Sb3Te3O [P63/m] was studied in DFT-r2SCAN, where its V/N equals 30.7 Å3/atom.
Within DFT-r2SCAN, tetragonal CrB [#141] is found to have a V/N of 8.2 Å3/atom. As measured, CrB (Cmcm) has a volume of 8.50 Å³/atom (diffraction).
Within DFT-r2SCAN, LiAlO₂ [#8] is found to have a V/N of 11.4 Å3/atom. Experimentally, LiAlO2 (P41212) has a volume of 10.52 Å³/atom (diffraction).
Within vdW-DF2, Sr₃Mg₂P₄ [#12] is found to have a V/N of 25.8 Å3/atom.
Within DFT-PBEsol, TlHgNO3Cl2 [P63/mmc] is found to have a V/N of 20.0 Å3/atom.
Mo₂CrSi₆ [#21] was studied in MACE-MPA-0 (machine-learned potential), where its V/N equals 13.1 Å3/atom.
MgSn2Bi2 [R-3m] was studied in DFT-HSE06, where its V/N equals 29.9 Å3/atom.
CdS [#160] (at 4.5 gigapascals) was studied in DFT-r2SCAN, where its V/N equals 23.8 Å3/atom. Experimentally, CdS (F-43m) at ambient pressure has a volume of 24.81 Å³/atom (diffraction).
La₃Ga [#123] was studied in DFT-r2SCAN, where its V/N equals 32.0 Å3/atom.
VCo [#221] (-1.5% [111] uniaxial strain) was studied in DFT-PBEsol, where its V/N equals 11.6 Å3/atom.
Within MACE-MPA-0 (machine-learned potential), Hf₃InP [#63] (+0.8% [010] uniaxial strain) is found to have a V/N of 20.7 Å3/atom.
Within DFT-r2SCAN, Si₂CP₄ [#41] is found to have a V/N of 21.0 Å3/atom.